formula & space group & case & method & volume [Å³ per atom] & experiment \\
\hline
In4NAs3 & P3m1 & at 3 GPa & HSE06 & 24.0 & - \\
Ca$_2$PdNiZn & Imm2, #44 & (001) biaxial strain, ε = +1.5% & PBEsol & 19.9 & - \\
V$_2$PdCu & P4/mmm, #123 & - & MACE-MPA-0 (machine-learned potential) & 13.5 & - \\
Li2TlAlSe4 & I-4 & - & PBEsol+D3(BJ) & 23.9 & - \\
RuCo$_2$Ga$_3$ & P4/mmm, #123 & - & HSE06 & 12.2 & - \\
zinc-blende HgTe & - & (001) biaxial strain, ε = -4.5% & LDA & 32.6 & unstrained HgTe (F-43m): volume = 33.85 Å³/atom (diffraction) \\
Cd$_3$S$_2$Se & R3m, #160 & - & MACE-MPA-0 (machine-learned potential) & 27.6 & - \\
BaAgBiSe$_3$ & P2$_1$/m, #11 & - & r2SCAN & 29.3 & - \\
Cu2HgSnSe2Te2 & Fmm2 & -1% uniaxial strain along [010] & r2SCAN & 27.3 & - \\
ZrInZn$_2$ & P4/mmm, #123 & - & LAK & 19.2 & - \\
BaZnOS & P63mc & - & MS0 & 21.6 & BaZnOS (Cmcm): volume = 19.47 Å³/atom (240 K, diffraction) \\
KTe & P6$_3$/mmc, #194 & - & PBEsol & 40.0 & volume = 42.70 Å³/atom (diffraction) \\
BaAlGaSe$_4$ & Ama2, #40 & -1.5% [001] uniaxial strain & r2SCAN & 29.1 & - \\
CaO$_3$ & Aea2, #41 & (001) biaxial strain, ε = +1% & r2SCAN & 12.2 & - \\
SiCN2 & Pmn21 & - & optB88-vdW & 9.1 & - \\
rock-salt SnSe & Fm-3m & - & r2SCAN & 27.2 & volume = 27.27 Å³/atom (diffraction) \\
BaAgP & P-6m2 & -1.5% uniaxial strain along [0001] & PBEsol & 24.9 & unstrained BaAgP (P63/mmc): volume = 25.76 Å³/atom (diffraction) \\
B$_4$N$_3$As & P3m1, #156 & - & PET-MAD-S 1.6 (machine-learned potential) & 7.5 & - \\
TaIr$_2$In & I4/mmm, #139 & - & r2SCAN & 16.2 & - \\
Y$_3$SnSb$_4$ & Pm$\bar{3}$m, #221 & - & AM05 & 29.2 & - \\
ZrCuAg & P4/nmm, #129 & - & PBEsol & 16.8 & - \\
PtPdNi$_4$ & F$\bar{4}$3m, #216 & - & EAM (force field) & 12.1 & - \\
TiMoGeC$_3$ & P3m1, #156 & (0001) biaxial strain, ε = +0.8% & HSE06 & 12.6 & - \\
NiAs-type MgSe & P6$_3$/mmc, #194 & (0001) biaxial strain, ε = -1.5% & HSE06 & 19.9 & - \\